| Compound | Space group | System | Functional | Remark | Result | experimental value |
|---|---|---|---|---|---|---|
| InBPAs | P3m1, #156 | - | DFT (PBE) | - | density of states within about 0.2 eV of the Fermi level 0.067 states/eV per atom | - |
| MoReS4 | C2/m | - | SevenNet-l3i5 (machine-learned potential) | doubtful: it includes the strain energy of another functional's geometry | formation energy -0.6 eV/atom | - |
| CaMg7Si4 | P-43m | Bi substituting for Mg (site 1 of 3), 1 in 14 | PET-MAD-S 1.6 (machine-learned potential) | - | substitution energy 1.7 eV | - |
| Ga2Al3P4As | R3m, #160 | (11-20)-oriented surface, 3.9 Å thick layer | vdW-DF-C09 | - | electron affinity 3.6 eV | - |
| rocksalt lead(II) selenide | - | (110)-oriented surface, 8.7 Å thick layer | DFT (PBE) | doubtful: it includes the strain energy of another functional's geometry | surface energy 0.3 J/m2 | - |
| Nb4C3 | R3m | - | DFT (PBE) | - | density of states within about 0.2 eV of the Fermi level 0.444 states/eV per atom | - |
| Mg4CdSe5 | Cm, #8 | neutral vacant magnesium site (site 3 of 4), 30-atom supercell | DFT (PBE) | - | net spin moment of the cell 1.994 μB; largest spin moment on one atom 0.265 μB | - |
| ScAlN2 | C2/m, #12 | carbon atom occupying a nitrogen lattice site (next to 3 Al and 3 Sc), 1/24 substitution | DFT (PBEsol) | - | substitution energy 4.2 eV | - |
| LaSnPb2 | P4/mmm, #123 | - | DFT (PBE) | - | transverse speed of sound in a polycrystal 1.552 km/s; elastic Debye temperature 166.4 K | - |
| hexagonal close-packed palladium | - | - | BLYP | - | volume 16 Å³/atom | Pd (Fm-3m): volume 14.71 Å³/atom (diffraction) |
| Ge2SiN4 | Cc, #9 | neutral hydrogen interstitial defect, 28-atom supercell | DFT (PBE) | - | calculated widest gap near the Fermi level 2.401 eV; calculated gap between filled and empty levels 0.000 eV | - |
| Si5GeN8 | Cc, #9 | - | DFT-LDA | doubtful: it includes the strain energy of another functional's geometry | formation energy -1.2 eV/atom | - |